formula	space group	case	measured	theory	remark	calculated energy gap [eV]
AlGa₄Sr	#191	-	-	hybrid DFT (HSE06)	-	0.00
Al₂AuBaZn	#107	-	-	hybrid DFT (HSE06)	-	0.00
ordered Zn₀.₅Cd₀.₅Te	#115	(4,4) superlattice	-	DD-r2SCANH	-	2.02
Ga₂InN₆Sc₃	#156	-	-	evGW0@PBEsol	-	1.56
InAlGa2TeSe3	Cm	+1.6% biaxial strain in the (100) plane, other dimensions held	-	B1WC	-	1.22
wurtzite GaN	P63mc	+1.2% uniaxial strain along [1-100]	unstrained GaN (P63mc): band gap = 3.39 eV (300 K)	N12-SX	-	3.38
Al₂AsB₃N₄	#44	-	-	DFT-PBEsol	doubtful: the gap is so narrow that the bands may be crossed or inverted	0.07
AlHPRb	#186	under biaxial strain of -3% in the (0001) plane	-	B3LYP+SOC	-	3.29
scandium orthovanadate (ScVO₄)	#13	-	ScVO4 (I41/amd): optical gap = 3.49 eV (77 K, lowest band of the luminescence excitation spectrum)	DFT (LDA)	-	1.79
L12 MnPt₃	-	+2% biaxial strain parallel to (111), zero out-of-plane strain	-	hybrid DFT (HSE06)	-	0.00
zinc telluride (ZnTe)	-	under biaxial strain of +1.5% in the (111) plane	unstrained ZnTe (zincblende, F-43m): band gap = 2.3 eV	DFT-PBEsol	-	1.04
delafossite copper(I) gallium oxide	-	-	band gap = 2.55 eV (powder, optical absorption)	PBEsol+D3	-	0.92